Compound; Space group; System; Theory; Remark; Result; expt.
Ga₂PAs(010) slab; P2₁/m; d_slab = 17.6 Å; hybrid DFT (HSE06); -; calculated band gap 1.17 eV; bulk Ga2PAs (alloy, F-43m): band gap 2.0 eV (300 K)
Sr₂SnO₄; Pbam; neutral vacancy on the Sn sublattice, calculated in a cell of 28 atoms; DFT (r2SCAN); -; "average nearest-neighbor outward relaxation at the defect site 0.375 angstrom; largest displacement magnitude among host-lattice atoms 0.469 angstrom"; -
InAl₂As₃; P1; -; DFT (r2SCAN); -; "length of lattice vector a 4.113 angstrom; unit cell dimension b 7.127 angstrom; cell parameter along the c axis 10.88 angstrom"; -
MgPd9Cu2; P4/mmm; -; MS1; -; density of states within about 0.4 eV of the Fermi energy 0.856 states/eV per atom; -
PtNi₁₄Cu; Amm2; neutral vacancy on the Ni sublattice (site 2 of 7), vs. pure elements, 48 atoms/cell; PET-OMat-S (machine-learned potential); -; defect formation enthalpy ΔHf 1.54 eV; -
MgScTiS₄; Imma; Co incorporated on the Ti sublattice, 1 out of 4; hybrid DFT (HSE06); -; ΔE_sub 2.59 eV; -
D022 TiAl₃; -; Mg incorporated on the Ti sublattice, 11.1% Mg substitution; hybrid DFT (HSE06); -; density of states within about 0.4 eV of the Fermi energy 0.325 states/eV per atom; -
CoPdNi₂(110) slab; P4/mmm; d_slab = 9.1 Å; hybrid DFT (HSE06); doubtful: the run may have ended in a false, metastable or unconverged electronic or spin state; work function 4.47 eV; -